Computed values

According to r2SCAN+rVV10+SOC, SrZnInCd2 (C2) has a cell volume per atom of 25 A^3/atom.
At the DFT (r2SCAN) level, BaAgSn3 (I4mm) shows a cell volume per atom of 29 A^3/atom.
At the r2SCAN+D3(BJ) level, beta-As2Te3 (R-3m) (+1.6% biaxial strain in the (0001) plane) shows a cell volume per atom of 28 A^3/atom. In the lab, unstrained As2Te3 (C2/m) shows a volume of 28.47 Å³/atom (diffraction).
According to HISS, Co2AlSi (Fm-3m) has a cell volume per atom of 11 A^3/atom.
At the DFT-PBEsol level, Ba2Sr3CaO6 (C2/m, #12) shows a cell volume per atom of 18 A^3/atom.
At the OFR2 level, InB4Sb5 (Imm2) shows a cell volume per atom of 21 A^3/atom.
At the DFT-PBEsol level, ordered In0.5Ga0.5P0.5Sb0.5 (Pm, #6) shows a cell volume per atom of 27 A^3/atom.
According to hybrid DFT (HSE06), MnFe2Al3 (Cmmm, #65) has a cell volume per atom of 14 A^3/atom.
At the DFT (r2SCAN) level, Ti2VMoSi4 (Pmm2, #25) shows a cell volume per atom of 14 A^3/atom.
According to DFT (r2SCAN), Ir2Rh2Cu (Cm, #8) has a cell volume per atom of 14 A^3/atom.
According to optB88-vdW, AlBNAs (Amm2, #38) has a cell volume per atom of 17 A^3/atom.
According to vdW-DF3-opt1, SnGeSb2S5 (R3m) has a cell volume per atom of 23 A^3/atom.
According to DFT (r2SCAN), Co3RuGeSi3 (R3, #146) has a cell volume per atom of 12 A^3/atom.
At the DFT (r2SCAN) level, LiSbSe2 (R-3m, #166) shows a cell volume per atom of 23 A^3/atom.
At the SevenNet-0 (machine-learned potential) level, Mg2LaNbO6 (R3, #146) shows a cell volume per atom of 13 A^3/atom.
At the PET-OMat-S (machine-learned potential) level, Mg2Sc2Ir4B (I4/mmm, #139) shows a cell volume per atom of 15 A^3/atom.
According to DFT-PBEsol, Ga6AsSb5 (P3m1, #156) has a cell volume per atom of 28 A^3/atom.
According to hybrid DFT (HSE06), Ag2CdGeS4 (I-42m, #121) (+2% axial strain in the [100] direction) has a cell volume per atom of 23 A^3/atom.
At the PET-OMat-S (machine-learned potential) level, ordered In0.5Al0.5P0.5As0.5 (R3m, #160) (under biaxial strain of +1% in the (0001) plane) shows a cell volume per atom of 25 A^3/atom.
At the TM level, BaLa2YRu (P4/mmm, #123) shows a cell volume per atom of 36 A^3/atom.
According to PET-OMat-S (machine-learned potential), hexagonal cadmium(II) telluride (under biaxial strain of -0.75% in the (11-20) plane) has a cell volume per atom of 36 A^3/atom. Experiment gives unstrained CdTe (F-43m) a volume of 34.01 Å³/atom (diffraction).
According to r2SCAN+SOC, Ta2NbCN2 (Pm, #6) has a cell volume per atom of 12 A^3/atom.
At the DFT-PBEsol level, ordered In0.5Ga0.5S0.5Te0.5 (Pm, #6) (under biaxial strain of -2% in the (001) plane) shows a cell volume per atom of 25 A^3/atom.
According to hybrid DFT (HSE06), NbVB2 (Pmc2_1, #26) has a cell volume per atom of 10 A^3/atom.
According to DFT (LDA), ordered Na0.5Rb0.5Au (P4/mmm, #123) has a cell volume per atom of 24 A^3/atom.
According to optB88-vdW, MgRuPdIn (F-43m, #216) (under biaxial strain of -2.4% in the (111) plane) has a cell volume per atom of 16 A^3/atom.
According to BEEF-vdW, SiBr2Cl (C2/m) (at 1 GPa) has a cell volume per atom of 33 A^3/atom.
At the MS2 level, HfZr2N3 (P-6m2, #187) shows a cell volume per atom of 12 A^3/atom.
At the PET-OMat-S (machine-learned potential) level, Hf2MoC3 (P-3m1) shows a cell volume per atom of 12 A^3/atom.
At the DFT-PBEsol level, CeCoGe3 (I4mm, #107) (+0.5% axial strain in the [100] direction) shows a cell volume per atom of 17 A^3/atom. When unstrained CeCoGe3 (I4mm) is measured, the volume is 18.34 Å³/atom (diffraction).
According to r2SCAN+SOC, NbPd2 (Immm) (at 2 GPa) has a cell volume per atom of 15 A^3/atom.
At the PBEsol0+SOC level, Ba4SbI5 (C2/m) shows a cell volume per atom of 49 A^3/atom.